DFT results

Formula & Symmetry & Functional & Atomic volume [A^3/atom] & expt. \\
\hline
monoclinic Sr2CdMoO6 & C2/m, #12 & r2SCAN & 13.6 & - \\
HgTaS$_2$ & Pmc2$_1$ & rev-vdW-DF2 & 21.9 & - \\
ZrH & P4/nmm & vdW-DF3-opt2 & 13.0 & ZrH (P42/mmc): volume 13.01 Å³/atom (diffraction) \\
Nb2BC & Cmcm & PBE & 11.6 & - \\
GeRuTe & P2$_1$/c & r2SCAN & 19.4 & - \\
K$_2$NaGaP$_2$ & Ibam & vdW-DF3-opt2 & 25.0 & volume 25.56 Å³/atom (diffraction) \\
LiAgAs$_2$Te$_4$ & Cm & r²SCAN+rVV10 & 26.6 & - \\
Ba$_3$SrTi$_3$GeO$_{12}$ & P2$_1$ & r2SCAN & 12.4 & - \\